First-principles data

BiSb3SeTe5 [R3m], substitutional P on the Se site (PSe), site fraction 1/4; r2SCAN+D4 (remark: doubtful: it includes the strain energy of another functional's geometry); substitution energy 1.25 eV
InAl3Ga2P4As2 [Cm]; DFT-PBEsol (remark: doubtful); me* 0.34 mₑ
Ga3Al3In2As8 [C2]; HSE03; theoretical electronic band gap 1.12 eV
BN [P-6m2], 2D sheet, 4-layer slab; HSE06@PBE; theoretical electronic band gap 5.64 eV [lab value: BN (P-6m2): optical gap 6.15 eV (nanostructure, 1 layer, 4 K, deep-UV reflectance contrast)]